1. Pd5NiGe3 (Amm2, no. 38): SevenNet-l3i5 (machine-learned potential) bulk modulus 152 GPa
2. rock-salt VO: r2SCAN meta-GGA (remark: not the ground state; doubtful) density 6.129 g/cm³, mean distance to the nearest neighbour 2.085 Å, lattice constant a 4.171 Å, mean distance from the O site to its 6 nearest neighbours 2.085 Å [experiment: density 5.758 g/cm³ (rock-salt, 287 K), a = 4.08 Å]
3. ordered Ta0.5Nb0.5P (P-6m2, no. 187), under 4 GPa pressure: PET-OMAD-S (machine-learned potential) (remark: without LO-TO splitting) top optical phonon 409 cm⁻¹
4. Pd2SeTe (P-6m2): GGA-PBE (remark: without LO-TO splitting) top optical phonon 174 cm⁻¹
5. diamond cubic Sn: DFT-LDA Poisson's ratio (Hill average) 0.280, Vickers hardness (empirical estimate) 3.568 GPa, longitudinal speed of sound in a polycrystal 3.668 km/s, transverse speed of sound in a polycrystal 2.028 km/s, elastic Debye temperature 207.0 K [experiment: Debye temperature 210 K (gray); Sn (I41/amd): Poisson's ratio 0.36, Knoop hardness 7.1 kgf/mm² (100 g load, mechanically polished), longitudinal speed of sound 3.32 km/s (298 K), transverse speed of sound 1594 m/s (293 K)]
6. MgSnSiO5 (Amm2), +1.6% uniaxial strain along [001]: PET-MAD-S 1.6 (machine-learned potential) energy relative to the unstrained cell 1.851 meV/atom, uniaxial stress, positive in tension 3.361 GPa
7. Fe5Co4Pt (P4/mmm, no. 123): WC density of states within about 0.2 eV of the Fermi level 0.709 states/eV per atom, spin polarisation near the Fermi level -56.37 %, largest spin moment on one atom 2.833 μB
8. Ge2Si (Pmn21, no. 31): GGA-PBEsol (remark: doubtful: it includes the strain energy of another functional's geometry) energy of formation 0.02 eV per atom